DFT results

[PBEsol+DMFT] CaMnTeSO8 (No. 156), using the CaMgTeSO8 cell parameters: calculated electronic band gap = 2.84 eV
[GW (G0W0 from HSE06)] ZnTe (No. 181), (10-10) plane strained biaxially by -2%: calculated electronic band gap = 1.50 eV; vs experimental value: unstrained ZnTe (F-43m): band gap 2.26 eV
[rMS-RPBEl] Ba2CaMnO6 (No. 225): calculated electronic band gap = 0.00 eV
[MGGAC] pyrite-type CoPS: calculated electronic band gap = 1.69 eV; vs experimental value: CoPS (pyrite-type derivative, tetragonal): band gap 0.4 eV (298 K)
[DFT-HSE06] MgTaVO6 (No. 8): calculated electronic band gap = 4.02 eV
[M06-SX] B20 FeSi, +3% [110] uniaxial strain: calculated electronic band gap = 2.03 eV; vs experimental value: unstrained FeSi (B20 cubic chiral, P213): band gap 0.06 eV (single crystal, electrical resistivity)
[HSE06+D3(BJ)] Zr5SSe5Te4 (No. 156): calculated electronic band gap = 0.00 eV
[DFT-PBEsol] K3Mg2F7 (No. 139): calculated electronic band gap = 6.73 eV
[DFT-HSE06] VIn3O6 (No. 146), spins antiparallel between neighbouring (0001) planes (remark: doubtful: the k-points may have missed a band edge, or a crossing of bands): calculated electronic band gap = 1.53 eV
[DFT (LDA)] Hf3Zr3FeBi2 (No. 189): calculated electronic band gap = 0.00 eV
[mBJ] rhombohedral AlF3: calculated electronic band gap = 11.40 eV; vs experimental value: band gap 11.0 eV (approximate value)
[HSE06+D3(BJ)] C4H10N2O4 (No. 56): calculated electronic band gap = 7.02 eV
[B1WC] Cs5AuO2Se (P4/mmm), on the lattice of Cs5AuO2Te: calculated electronic band gap = 2.36 eV
[DFT-HSE06] YTeCl, sheet, on the lattice of BiTeCl: calculated electronic band gap = 2.85 eV
[DFT-HSE06] Ti2CrMo (No. 123), using the V2CrMo cell parameters: calculated electronic band gap = 0.00 eV
[DFT-r2SCAN] Si3GeC2 (No. 36), uniaxial ε_[100] = +1%, ε⊥ = 0: calculated electronic band gap = 1.32 eV
[DFT-HSE06] BaMgCu2P2 (No. 164), (10-10) plane strained biaxially by -3%: calculated electronic band gap = 0.00 eV
[DFT-HSE06] wurtzite MgSe, -1.5% [11-20] uniaxial strain: calculated electronic band gap = 3.68 eV; vs experimental value: unstrained MgSe (zinc blende, F-43m): band gap 4.05 eV (300 K)
[DFT-r2SCAN] LaMn2Si2C (No. 123), FM state: calculated electronic band gap = 0.00 eV
[revM06] C10H10At2N2Pd (No. 12): calculated electronic band gap = 3.94 eV
[DFT-HSE06] FeCo2Ni9 (No. 123), at 2 GPa: calculated electronic band gap = 0.00 eV
[DFT-PBEsol] TiFe3Al2 (No. 123), (001) plane strained biaxially by -1.2%: calculated electronic band gap = 0.00 eV
[DFT-HSE06] ScFeSb (No. 186), FM state: calculated electronic band gap = 0.00 eV
[DFT (LDA)] Cu2CdSnTe4 (No. 82): calculated electronic band gap = 0.00 eV